[DFT-PBEsol] orthorhombic CsY2CuS4 (cesium yttrium copper sulfide) (Cmcm) (remark: without LO-TO splitting): maximum zone-center phonon frequency (no LO-TO splitting) = 327 cm^-1
[DFT-r2SCAN] rhombohedral B5P3As2 (R3m): formation energy from the elements = -0.32 eV per atom
[DFT-PBE] tetragonal CaLaAlO4 (calcium lanthanum aluminum oxide) (I4mm): lattice parameter along the a axis = 3.736 Å, lattice parameter c = 12.37 Å, density = 5.193 g/cm3, ⟨dNN⟩ = 2.067 Å, shortest bond length from O to its first coordination sphere = 1.873 Å, longest O–X distance (X = first-shell neighbor) = 2.344 Å
[DFT-r2SCAN] AlIn (P4/mmm), +4.5% uniaxial strain along [001]: atomic volume = 21.4 Å³/atom
[DFT-r2SCAN] PdNiSi (P3m1), +1% uniaxial strain along [1-100] (remark: doubtful: it relaxed to a cell whose proportions differ from the given one's by over 8%): atomic volume = 13.2 Å³/atom
[DFT-PBE] B2 AlSc (Pm-3m), -1.2% equibiaxial strain in (001): atomic volume = 19.2 Å³/atom
[DFT-PBEsol] rhombohedral SnCs2Br3I3 (R3m), +1% equibiaxial strain in (11-20): directional harmonic mean hole mass ⟨1/mh*⟩⁻¹ = 0.617 m₀, strain energy Es = 0.450 meV per atom, mean biaxial stress (tension positive) = 0.199 GPa
[PET-OMat-S+D3(BJ) (machine-learned potential)] YScO3 (P63/mmc), +3% biaxial strain in the (0001) plane, other dimensions held: strain energy Es = 26.75 meV per atom, mean biaxial stress (tension positive) = 9.832 GPa
[DFT-r2SCAN] monoclinic Na2Mn3GaO8 (sodium manganese gallium oxide) (C2/c): largest local magnetic moment (spin contribution) = 3.770 μ_B
[MACE-MPA-0 (machine-learned potential)] LiI (Fm-3m): atomic volume = 27.7 Å³/atom; vs experiment: volume = 27.00 Å³/atom (diffraction)
[MACE-MPA-0+D3(BJ) (machine-learned potential)] cubic La2ZnHfO6 (lanthanum zinc hafnium oxide) (Fm-3m): formation energy from the elements = -3.12 eV per atom
[DFT-PBEsol] monoclinic SbGaAs2 (Pm): atomic volume = 26.8 Å³/atom